Calculated properties

| crystal | symmetry | system | theory | remark | result | observed |
|---|---|---|---|---|---|---|
| VMoC | P31m, trigonal | - | PET-OMat-S (machine-learned potential) | - | lowest optical phonon at the zone centre (negative if imaginary) 155.6 cm⁻¹ | - |
| LiAgGa2Se4 | I-4, tetragonal | - | DFT (r2SCAN) | - | static dielectric constant 9.1 | - |
| Zr3S2Se4 | R3, rhombohedral | +1% uniaxial strain along [0001] | HSE06+D3 | - | calculated band gap 1.23 eV | - |
| zinc-blende boron monophosphide | F-43m, cubic | -2.4% biaxial strain in the (111) plane | PBEsol+D3(BJ) | - | volume 10.8 Å³/atom | unstrained BP (F-43m): volume 11.68 Å³/atom (diffraction) |
| GaAlBN3 | Imm2, orthorhombic | - | PET-MAD-S 1.6 (machine-learned potential) | without LO-TO splitting | highest zone-center phonon 990 cm-1 | - |
| Y2Pd2Ge | Immm, orthorhombic | - | DFT-PBEsol | - | lowest optical phonon at the zone centre (negative if imaginary) 82.42 cm⁻¹; electron-phonon coupling constant λ 0.620; electrons' mean free path at 300 K 3.100 nm | - |
| Tl2BaSn2Te4 | C2/m, monoclinic | - | hybrid DFT (HSE06) | - | density 6.426 g/cm³; mean distance to the nearest neighbour 3.079 Å; lattice constant a 18.64 Å; lattice constant b 4.479 Å; lattice constant c 8.996 Å; β of the conventional cell 117.1 ° | - |
| K4InI5 | I4/m, tetragonal | - | PET-MAD-S 1.6+D3(BJ) (machine-learned potential) | - | formation energy -1.66 eV/atom | - |
| Cu3VSSe3 | R3m | - | PET-OMAD-S+D3(BJ) (machine-learned potential) | - | formation energy -0.42 eV/atom | - |
| thallium vanadium sulfide (Tl3VS4) | I-43m, cubic | - | SCAN0 | - | calculated band gap 3.84 eV | band gap 1.76 eV (cubic, photoconductivity) |
| Ti3Pt | Pm-3n, cubic | +2% biaxial strain in the (111) plane | hybrid DFT (HSE06) | - | density of states within about 0.2 eV of the Fermi level 0.802 states/eV per atom; energy relative to the unstrained cell 6.645 meV/atom; mean in-plane stress, positive in tension 3.534 GPa | - |
| gray tin (elemental tin) | - | -1% biaxial strain in the (110) plane | GFN1-xTB (tight binding) | - | volume 34.1 Å³/atom | unstrained Sn (Fd-3m): volume 34.19 Å³/atom (diffraction) |
| Ca3Zn2Ga | P4/mmm, tetragonal | +1% biaxial strain in the (100) plane | r2SCAN+SOC | - | calculated band gap 0.00 eV | - |
| Mg2Zn2S2SeTe | Pm, monoclinic | - | DFT (r2SCAN) | - | volume 24.2 Å³/atom | - |
| La2PdIrIn4 | Amm2, orthorhombic | - | hybrid DFT (HSE06) | - | volume 23.5 Å³/atom | - |
| Be2ZnHgS4 | P-42m, tetragonal | -0.5% biaxial strain in the (001) plane | DFT (LDA) | - | volume 17.3 Å³/atom | - |
| KCdSb | P6_3/mmc, hexagonal | - | DFT (r2SCAN) | - | density 4.377 g/cm³; mean distance to the nearest neighbour 3.122 Å; lattice constant a 4.830 Å; mean distance from the Cd site to its 3 nearest neighbours 2.789 Å | - |
| B19 MoPt | - | +0.5% uniaxial strain along [001] | hybrid DFT (HSE06) | - | calculated band gap 0.00 eV | - |
| In4NP3 | R3m, rhombohedral | +2% biaxial strain in the (0001) plane | HSEsol | - | volume 23.0 Å³/atom | - |
| ScCuSn | P6_3mc, hexagonal | - | DFT (LDA) | - | density of states within about 0.2 eV of the Fermi level 0.205 states/eV per atom | - |
| Cs2RbTlPd2S4 | Cm, monoclinic | +3.38% shear strain between [001] and [010] | DFT (r2SCAN) | - | mean distance to the nearest neighbour 2.746 Å; shortest distance from Rb to its first shell of neighbours 3.431 Å; longest distance from Rb to its first shell of neighbours 4.538 Å | - |
| Ta2PtPd | Amm2, orthorhombic | - | DFT-PBEsol | - | volume 16.2 Å³/atom | - |
| CaPt3Cu2 | P6/mmm | on the lattice of BaPt3Cu2 | DFT (r2SCAN) | - | Drude plasma energy (mean over directions) 3.872 eV; Drude plasma energy (in the basal plane) 3.833 eV; Drude plasma energy (along c) 3.948 eV; resistivity times mean free path, ρλ (mean over directions) 16.82 10⁻¹⁶ Ω m²; resistivity times mean free path, ρλ (in the basal plane) 16.47 10⁻¹⁶ Ω m²; resistivity times mean free path, ρλ (along c) 17.58 10⁻¹⁶ Ω m² | - |
| B2 rhodium aluminide | - | +2% uniaxial strain along [110] | AM05 | - | density of states within about 0.2 eV of the Fermi level 0.314 states/eV per atom; mean Fermi velocity 5.165 10⁵ m/s; energy relative to the unstrained cell 4.781 meV/atom; uniaxial stress, positive in tension 5.711 GPa | - |
| ordered SrBr0.75Cl1.25 | Pm, monoclinic | - | DFT (r2SCAN) | without LO-TO splitting | highest zone-center phonon 203 cm-1 | - |
| Rb2HfIBr5 | I4mm, tetragonal | +2.25% shear strain between [110] and [001] | GLLB-SC | - | calculated band gap 4.48 eV | - |
| Pd8CuAu | Cmmm, orthorhombic | - | DFT (r2SCAN) | - | density of states within about 0.4 eV of the Fermi level 1.350 states/eV per atom; highest zone-centre vibration of the computed cell 212.3 cm⁻¹; energy of mixing from Pd4Cu and Pd4Au in the I4/mmm structure -0.652 meV/atom | - |
| TiRhNiAl | F-43m | - | HSE12s | - | calculated band gap 0.00 eV | - |
| akimotoite (magnesium metasilicate) | R-3, rhombohedral | - | DFT-PBEsol | - | lowest optical phonon at the zone centre (negative if imaginary) 279.4 cm⁻¹ | - |
| cubic Laves phase NbCo2 | - | +2% biaxial strain in the (001) plane | DFT (r2SCAN) | without LO-TO splitting | highest zone-center phonon 343 cm-1 | - |
| La2AgAuIn2Ga4 | C2, monoclinic | -1.6% biaxial strain in the (001) plane | DFT-PBEsol | - | lowest optical phonon at the zone centre (negative if imaginary) 45.51 cm⁻¹ | - |
| wolfram (W) | Pm-3n, cubic | -0.5% uniaxial strain along [110] | DFT-PBEsol | - | lowest optical phonon at the zone centre (negative if imaginary) 99.98 cm⁻¹ | - |